Calculated properties

## Ni2MnLi (Fm-3m)
DFT-r2SCAN results
maximum local magnetic moment: 3.46 μ_B
μ_0M_s: 1.16 T
unsigned degree of spin polarisation at E_F: 19 %
energy advantage of parallel spin alignment over the best alternative arrangement: 78 meV per magnetic atom

## KCrIBr2 (P4/mbm)
r2SCAN+rVV10 results
maximum local magnetic moment: 3.64 μ_B
μ_0M_s: 0.31 T
unsigned degree of spin polarisation at E_F: 100 %
energy advantage of parallel spin alignment over the best alternative arrangement: 60 meV per magnetic atom

## CuMnBaP2 (I-4m2)
DFT-r2SCAN results
maximum local magnetic moment: 3.62 μ_B
μ_0M_s: 0.46 T
unsigned degree of spin polarisation at E_F: 100 %
energy advantage of parallel spin alignment over the best alternative arrangement: 49 meV per magnetic atom

## NiIrO4 (Cmmm)
r2SCAN+U results
maximum local magnetic moment: 1.60 μ_B
μ_0M_s: 0.00 T
unsigned degree of spin polarisation at E_F: 0.0 %
energy advantage of parallel spin alignment over the best alternative arrangement: -11.2 meV per magnetic atom

## Cs3NiO4 (P-1)
r2SCAN+U results
remark: the magnetic order is undecided
maximum local magnetic moment: 0.74 μ_B
μ_0M_s: 0.06 T
unsigned degree of spin polarisation at E_F: 100 %
energy advantage of parallel spin alignment over the best alternative arrangement: 3 meV per magnetic atom

## TcRb2NCl5 (Pnma)
r2SCAN+rVV10 results
maximum local magnetic moment: 0.42 μ_B
μ_0M_s: 0.00 T
energy advantage of parallel spin alignment over the best alternative arrangement: -3 meV per magnetic atom

## NiK2IO6 (P1)
r2SCAN+U results
remark: the magnetic order is undecided
maximum local magnetic moment: 1.10 μ_B
μ_0M_s: 0.08 T
energy advantage of parallel spin alignment over the best alternative arrangement: 0.0 meV per magnetic atom

## OsFe2Na4As4 (I-42m)
r2SCAN+rVV10 results
maximum local magnetic moment: 2.79 μ_B
μ_0M_s: 0.00 T
unsigned degree of spin polarisation at E_F: 0.0 %
energy advantage of parallel spin alignment over the best alternative arrangement: -51.3 meV per magnetic atom

## LiCrGeO4 (Cmcm)
r2SCAN+U results
maximum local magnetic moment: 2.42 μ_B
μ_0M_s: 0.00 T
energy advantage of parallel spin alignment over the best alternative arrangement: -10 meV per magnetic atom

## Mo3Fe2N6 (P-31m)
DFT-r2SCAN results
remark: the magnetic order is undecided
maximum local magnetic moment: 3.48 μ_B
μ_0M_s: 0.49 T
unsigned degree of spin polarisation at E_F: 54 %
energy advantage of parallel spin alignment over the best alternative arrangement: -39.2 meV per magnetic atom

## Sn4MnMo (I422)
DFT-r2SCAN results
maximum local magnetic moment: 3.63 μ_B
μ_0M_s: 0.33 T
unsigned degree of spin polarisation at E_F: 36 %
energy advantage of parallel spin alignment over the best alternative arrangement: 9 meV per magnetic atom

## Au3Ni2Rb5O10 (P1)
r2SCAN+U results
remark: the magnetic order is undecided
maximum local magnetic moment: 0.84 μ_B
μ_0M_s: 0.05 T
energy advantage of parallel spin alignment over the best alternative arrangement: 0.0 meV per magnetic atom

## BiGd2 (P4/nmm)
DFT-r2SCAN results
maximum local magnetic moment: 7.45 μ_B
μ_0M_s: 0.00 T
unsigned degree of spin polarisation at E_F: 7 %
energy advantage of parallel spin alignment over the best alternative arrangement: -18 meV per magnetic atom

## LiMnAs (P4/nmm)
DFT-PBE results
maximum local magnetic moment: 3.13 μ_B
μ_0M_s: 0.00 T
energy advantage of parallel spin alignment over the best alternative arrangement: -117 meV per magnetic atom
expt.: ordered moment = 3.72 μB (tetragonal, antiferromagnetic, for Mn, 1.6 K, neutron powder diffraction)

## CrB (I41/amd)
DFT-r2SCAN results
maximum local magnetic moment: 1.79 μ_B
μ_0M_s: 0.00 T
unsigned degree of spin polarisation at E_F: 0.0 %
energy advantage of parallel spin alignment over the best alternative arrangement: -2 meV per magnetic atom

## FeNiLa2O6 (Pmma)
r2SCAN+U results
remark: the magnetic order is undecided
maximum local magnetic moment: 3.75 μ_B
μ_0M_s: 0.59 T
unsigned degree of spin polarisation at E_F: 100 %
energy advantage of parallel spin alignment over the best alternative arrangement: 4 meV per magnetic atom

## AlCoVZr (F-43m)
DFT-PBE results
maximum local magnetic moment: 2.21 μ_B
μ_0M_s: 0.57 T
energy advantage of parallel spin alignment over the best alternative arrangement: 90.8 meV per magnetic atom

## NiRb2Br5 (P4/mmm)
r2SCAN+rVV10 results
maximum local magnetic moment: 0.79 μ_B
μ_0M_s: 0.00 T
energy advantage of parallel spin alignment over the best alternative arrangement: -128 meV per magnetic atom

## MgYSi (Pnma)
DFT-r2SCAN results
maximum local magnetic moment: 0.17 μ_B
μ_0M_s: 0.09 T
unsigned degree of spin polarisation at E_F: 15 %
energy advantage of parallel spin alignment over the best alternative arrangement: 4 meV per magnetic atom

## EuB2O3F2 (P63cm)
r2SCAN+rVV10 results
remark: the magnetic order is undecided
maximum local magnetic moment: 6.81 μ_B
μ_0M_s: 1.05 T
energy advantage of parallel spin alignment over the best alternative arrangement: 0.0 meV per magnetic atom

## Co2LaKO5 (P4/mmm)
r2SCAN+U+rVV10 results
maximum local magnetic moment: 2.70 μ_B
μ_0M_s: 0.00 T
energy advantage of parallel spin alignment over the best alternative arrangement: -353.6 meV per magnetic atom

## Ni16Ca6P7 (Fm-3m)
DFT-r2SCAN results
maximum local magnetic moment: 0.04 μ_B
μ_0M_s: 0.03 T
unsigned degree of spin polarisation at E_F: 2 %
energy advantage of parallel spin alignment over the best alternative arrangement: 12 meV per magnetic atom

## Fe2CsO3F (P6322)
DFT-r2SCAN results
maximum local magnetic moment: 3.47 μ_B
μ_0M_s: 0.00 T
energy advantage of parallel spin alignment over the best alternative arrangement: -483 meV per magnetic atom

## Cu8Mn5Sb (Cmmm)
r2SCAN+rVV10 results
maximum local magnetic moment: 3.99 μ_B
μ_0M_s: 0.74 T
unsigned degree of spin polarisation at E_F: 9 %
energy advantage of parallel spin alignment over the best alternative arrangement: -82 meV per magnetic atom